First-principles data

MACE-MPA-0 (machine-learned potential) gives tetragonal MnCuCd2 [P4/mmm, No. 123] (+2.4% (001) biaxial strain, out-of-plane dimension fixed) an energy difference ΔE with respect to the unstrained lattice of 9.452 meV atom⁻¹ and an average in-plane stress (σ_xx + σ_yy)/2 (tensile > 0) of 3.508 GPa. SevenNet-0 (machine-learned potential) gives orthorhombic Hf3ZrN4 [Cmmm, No. 65] an E_f of -1.8 eV/atom. MACE-MPA-0 (machine-learned potential) predicts that rhombohedral BiRu2AsO6 [R3, No. 146] (remark: doubtful: it relaxed to a cell whose proportions differ from the given one's by over 8%) has a Hill-averaged shear modulus G_H of 27.34 GPa, a Hill-averaged Young's modulus of 74.47 GPa, a single-crystal elastic constant C11 of 145.0 GPa, a single-crystal elastic constant C12 of 103.0 GPa, a single-crystal elastic constant C13 of 64.21 GPa and a single-crystal elastic constant C33 of 96.32 GPa. r²SCAN gives monoclinic TaNb2N3 [P21/m, No. 11] (uniaxially strained by -1% along [001]) a unit-cell edge length a of 5.519 Å, a unit-cell parameter b of 3.075 Å, a c lattice constant of 7.580 Å, a crystallographic density D_x of 10.56 g/cm³, an average distance from each atom to its closest neighbor of 2.186 Å and a minimum first-shell distance around N of 2.163 Å. optB88-vdW predicts that CuC5N3H4S [P21] has an electron band mass of 6.12 m0. MACE-MPA-0 (machine-learned potential) predicts that tetragonal SnGeO2 [I4mm, No. 107] (remark: doubtful: it includes the strain energy of another functional's geometry) has a configurational energy (P4/nmm ordering taken as zero) of -3.482 meV atom⁻¹. GGA-PBEsol gives rhombohedral LaYAl2S6 [R32, No. 155] ((0001) plane strained biaxially by +2.4%) an energy difference ΔE with respect to the unstrained lattice of 11.61 meV atom⁻¹ and an average in-plane stress (σ_xx + σ_yy)/2 (tensile > 0) of 3.945 GPa. GGA-PBEsol predicts that WC-type zirconium monotelluride (remark: doubtful) has a DOS near E_F (about ±0.2 eV) of 0.145 states/eV per atom. GGA-PBEsol gives tetragonal silver indium sulfide a computed electronic band gap of 0.2 eV. In experiments on AgInS2 (I-42d), the band gap is 1.9 eV (chalcopyrite, direct, at unspecified low temperature, electroreflectance). GGA-PBE predicts that rutile vanadium dioxide (NM calculation) has a unit-cell edge length a of 4.618 Å, a c lattice constant of 2.782 Å, a crystallographic density D_x of 4.644 g/cm³ and an average distance from each atom to its closest neighbor of 1.915 Å. When VO2 (rutile, P42/mnm) is measured, a = 4.54 Å (X-ray diffraction). When VO2 (tetragonal, P42/mnm) is measured, the density is 4.65 g/cm³ (theoretical density). r²SCAN gives rhombohedral Mn3ZnFe8O16 [R3m, No. 160] a magnetization M of 0.9 μB per atom. PET-OMat-S+D3(BJ) (machine-learned potential) gives Sn2SSe3 [P3m1] (-1% biaxial strain in the (0001) plane) a V/N of 25 Å^3/atom. revTPSS predicts that rhombohedral iron(III) oxide (Fe2O3) [R-3c, No. 167] has a DOS near E_F (about ±0.2 eV) of 0.542 states/eV per atom, a spin polarisation near the Fermi level of -99.98 % and a maximum atom-resolved spin moment of 0.938 μB. In experiments on Fe2O3 (α, R-3c), the ordered moment is 4.9 μB (for Fe, 4.2 K). PET-OMAD-S (machine-learned potential) gives trigonal NbGeCSi [P3m1, No. 156] a Hill-averaged shear modulus G_H of 50.00 GPa, a Hill-averaged Young's modulus of 132.0 GPa, a single-crystal elastic constant C11 of 204.0 GPa, a single-crystal elastic constant C12 of 137.5 GPa, a single-crystal elastic constant C13 of 46.52 GPa and a single-crystal elastic constant C33 of 236.2 GPa. GGA-PBEsol gives monoclinic GeSi5 [C2/m, No. 12] (uniaxially strained by -1% along [001]) an energy difference ΔE with respect to the unstrained lattice of 1.257 meV atom⁻¹ and a uniaxial stress (tension positive) of -1.953 GPa. PET-MAD-S 1.6 (machine-learned potential) gives cubic gallium nitride ((001) plane strained biaxially by +1%) an energy difference ΔE with respect to the unstrained lattice of 1.908 meV atom⁻¹ and an average in-plane stress (σ_xx + σ_yy)/2 (tensile > 0) of 2.596 GPa. r²SCAN gives W2Mo5 [C2/m] (at 5 GPa) a unit-cell edge length a of 9.443 Å, a unit-cell parameter b of 4.437 Å, a c lattice constant of 5.209 Å, a crystallographic density D_x of 12.96 g/cm³, an average distance from each atom to its closest neighbor of 2.717 Å and a minimum first-shell distance around W of 2.717 Å. LDA predicts that KPbCl3 [Pm-3m] (remark: without LO-TO splitting) has a highest-frequency Γ mode without LO–TO splitting of 146 cm⁻¹. SevenNet-l3i5 (machine-learned potential) predicts that tetragonal Sr2HfSnO6 [I4/m, No. 87] (uniaxially strained by -2% along [110]) has a V/N of 14 Å^3/atom. PBE+D3(BJ) gives trigonal AgBiNF [P3m1, No. 156] a DOS near E_F (about ±0.2 eV) of 0.507 states/eV per atom and a mean Fermi velocity ⟨v_F⟩ of 4.860 10⁵ m/s. GGA-PBEsol predicts that C15 TaV2 [Fd-3m, No. 227] (uniaxially strained by +2% along [001]) (remark: without LO-TO splitting) has a highest-frequency Γ mode without LO–TO splitting of 369 cm⁻¹. mBJ gives NaAuRe2O8 [I-4] a computed electronic band gap of 1.8 eV. rSCAN predicts that cubic bismuth monoselenide (BiSe) [Fm-3m, No. 225] has a DOS near E_F (about ±0.2 eV) of 0.748 states/eV per atom and a mean Fermi velocity ⟨v_F⟩ of 9.938 10⁵ m/s. GGA-PBE predicts that Sr2ScNbO6 [P4/mmm] has a crystallographic density D_x of 4.986 g/cm³, an average distance from each atom to its closest neighbor of 2.148 Å, a unit-cell edge length a of 4.075 Å, a c lattice constant of 8.203 Å and an average distance from the Sr site to its 4 nearest neighbors of 2.733 Å. HSE gives monoclinic Pb8S3Se5 [Pm, No. 6] ((001) plane strained biaxially by -0.8%) a computed electronic band gap of 0.7 eV. PET-MAD-S 1.6 (machine-learned potential) gives monoclinic In4GaScN6 [Cm, No. 8] a bulk modulus of 143 GPa. GGA-PBE gives cubic CsRbGeI6 [F-43m, No. 216] (remark: without LO-TO splitting) a highest-frequency Γ mode without LO–TO splitting of 155 cm⁻¹. r²SCAN predicts that monoclinic TaMo3CN [Cm, No. 8] ((001) plane strained biaxially by +2.25%) has a distance from carbon to the furthest atom in its first coordination sphere of 2.184 Å and a lattice strain Δd/d_0 of the (001) planes of -2.655 %. r2SCAN+rVV10 predicts that rhombohedral Al2SeS [R3m, No. 160] (at a pressure of 4.5 GPa) has an electron band mass of 0.42 m0. PBE+D3(BJ) gives In2CS [P3m1] (+2% biaxial strain in the (0001) plane) an energy difference ΔE with respect to the unstrained lattice of 8.601 meV atom⁻¹ and an average in-plane stress (σ_xx + σ_yy)/2 (tensile > 0) of 3.149 GPa. HSE06@PBE gives rhombohedral AlGaO3 [R3c, No. 161] ((11-20) plane strained biaxially by -2%) a computed min. direct gap of 5.949 eV. In the lab, AlGaO3 (alloy, R-3c) shows a band gap of 6.45 eV (film, XPS energy-loss onset). MACE-MPA-0 (machine-learned potential) gives orthorhombic HfTaSi2 [Pmmm, No. 47] a bulk modulus of 144 GPa.